Crystal & Symmetry & System & Functional & Remark & Result & experiment \\
\hline
TaTiNb2Re4 & P21/m & 2 + 2 superlattice & PBE & - & density of states within about 0.4 eV of the Fermi energy 0.578 states/eV per atom & - \\
SnPbSeS & P4/mmm, #123 & - & PW91 & doubtful: it includes the strain energy of another functional's geometry & ΔE$_{f}$ -0.5 eV/atom & - \\
HfSe2 & - & sheet, two layers, turned 180°, Se over Hf & PBE+D3(BJ) & - & CBM depth below vacuum 5.6 eV & - \\
Ag2MnCoO4 & P-3m1 & 1 + 1 superlattice & PBEsol & - & net magnetization 0.3 μB per atom & - \\
B$_{2}$PSb & R3m, #160 & - & PW91 & - & calculated bandgap energy 0.4 eV & - \\
GaIn$_{2}$Se$_{4}$ & - & atomically thin sheet, parallel-stacked bilayer, Se on top of In & PBE+D3(BJ) & doubtful & work function Φ 4.1 eV & - \\
CdF$_{2}$ & - & atomically thin sheet, bilayer, parallel stacking, F over F & LDA & - & adhesion energy between the two layers 0.098 J m⁻² & - \\
Ni$_{4}$GaGeAl$_{2}$ & P4/mmm, #123 & m/n superlattice, m = 1, n = 1 & LDA & doubtful: it includes the strain energy of another functional's geometry & ΔE$_{f}$ -0.5 eV/atom & - \\
Bi$_{2}$Se$_{3}$ & - & atomically thin sheet, bilayer, 180° twist, Se on top of Se & PBE+D4 & - & adhesion energy between the two layers 0.204 J m⁻² & - \\
PbSb$_{2}$Te$_{4}$ & - & atomically thin sheet, 2L, θ = 0°, Te aligned over a deeper Te atom & rev-vdW-DF2 & - & CBM depth below vacuum 4.6 eV & - \\
K4Cl2IBr & P2/m & 3 + 3 superlattice & PBE & - & average volume per atom 37 Å^3/atom & - \\
Hf$_{2}$C & P4$_{2}$/mnm, #136 & - & PBE & - & density 12.43 g/cm³; ⟨d$_{NN}$⟩ 2.282 angstrom; cell length a 5.422 angstrom; c 3.355 angstrom; mean separation ⟨d⟩ between carbon and its 6 closest neighbors 2.284 angstrom & - \\
NbSb$_{2}$ & C2/m, #12 & - & WC & - & average volume per atom 23 Å^3/atom & volume = 22.35 Å³/atom (diffraction) \\
TiTaV$_{2}$C$_{4}$ & P2/m, #10 & m/n superlattice, m = 1, n = 1 & PBEsol & doubtful: the average over energy may be far from the value at the Fermi level itself, and can even change the other way & density of states within about 0.4 eV of the Fermi energy 0.423 states/eV per atom & - \\
ZrTe2 & - & sheet, two layers, turned 180°, Te over Te & optB88-vdW & - & density of states within about 0.2 eV of the Fermi energy 0.287 states/eV per atom & - \\
ScBiO$_{3}$ & P6$_{3}$/mmc, #194 & - & PBE & - & average volume per atom 15 Å^3/atom & ScBiO3 (C2): volume = 13.73 Å³/atom (diffraction) \\
NiPtGeSi & Pm, #6 & - & PBEsol & - & cell length a 5.422 angstrom; b lattice parameter 3.492 angstrom; c 5.917 angstrom; density 10.51 g/cm³; ⟨d$_{NN}$⟩ 2.354 angstrom; angle between the a and c axes of the conventional cell 90.14 degrees & - \\
WO$_{3}$ & R$\bar{3}$c, #167 & - & SevenNet-0 (machine-learned potential) & - & average volume per atom 14 Å^3/atom & WO3 (P21/c): volume = 13.24 Å³/atom (diffraction) \\
GaNiZn2Sb2 & P-4m2 & 1 + 1 superlattice & MACE-MPA-0 (machine-learned potential) & - & average volume per atom 20 Å^3/atom & - \\
WN & P6$_{3}$/mmc, #194 & - & PBEsol & - & density 16.39 g/cm³; ⟨d$_{NN}$⟩ 2.162 angstrom; cell length a 2.835 angstrom; c 11.51 angstrom; mean separation ⟨d⟩ between tungsten and its 6 closest neighbors 2.180 angstrom & WN (phase not stated): density = 15940 kg/m³ \\
Cd$_{2}$SiGeN$_{4}$ & P3m1, #156 & m/n superlattice, m = 1, n = 1 & PBEsol & - & ΔE$_{f}$ 0.0 eV/atom & - \\
NbVAsP & Imm2, #44 & - & PET-OMAD-S (machine-learned potential) & - & bulk modulus B$_{0}$ 166 GPa & - \\
V$_{2}$MoHfO$_{8}$ & C222, #21 & m/n superlattice, m = 1, n = 1 & PBEsol & - & ΔE$_{f}$ -2.5 eV/atom & - \\
Al$_{2}$LiNaS$_{4}$ & P3m1, #156 & m/n superlattice, m = 3, n = 3 & PBEsol & doubtful: it includes the strain energy of another functional's geometry & ΔE$_{f}$ -1.0 eV/atom & - \\
VSSe & - & atomically thin sheet & rSCAN & doubtful & density of states within about 0.2 eV of the Fermi energy 0.835 states/eV per atom & - \\
AgCo$_{3}$ & P6$_{3}$/mmc, #194 & - & PET-OMat-S (machine-learned potential) & - & elastic constant C$_{44}$ 57.47 GPa; highest phonon frequency at q = 0 for the cell used in the calculation 243.8 1/cm; Poisson's ratio (Voigt–Reuss–Hill average) 0.386; longitudinal acoustic velocity (polycrystalline average) 4.566 km/s; transverse acoustic velocity v$_{T}$ in polycrystalline form 1.968 km/s; elastic Debye temperature θ$_{D}$ 283.5 K & - \\
Nb$_{2}$TaHfC$_{4}$ & P$\bar{6}$m2, #187 & m/n superlattice, m = 1, n = 1 & LDA & - & density of states within about 0.4 eV of the Fermi energy 0.324 states/eV per atom & - \\
Ga$_{2}$In$_{2}$SbAs$_{3}$ & R3m, #160 & - & PBE+D3(BJ) & doubtful: it includes the strain energy of another functional's geometry & ΔE$_{f}$ -0.1 eV/atom & - \\
BiScSe$_{2}$Te & - & atomically thin sheet, parallel bilayer, Te over a deeper Se site of the adjacent layer & PBE+D3(BJ) & - & cell length a 4.040 angstrom; ⟨d$_{NN}$⟩ 2.830 angstrom; thickness d from the bottommost to the topmost atom 16.55 angstrom; spacing d between monolayer centers in the bilayer 9.706 angstrom & - \\
VNbTaC$_{2}$ & R3m, #160 & - & MACE-MPA-0 (machine-learned potential) & - & ΔE$_{f}$ -0.5 eV/atom & - \\
zinc-blende GaAs & - & - & PBEsol & - & bulk modulus B$_{0}$ 68 GPa & bulk modulus = 75.3 GPa (zincblende) \\
BiSbTe$_{3}$ & - & atomically thin sheet, 180°-twisted bilayer with Te directly above non-interfacial Te & PBEsol+D3(BJ) & doubtful & CBM depth below vacuum 4.2 eV & - \\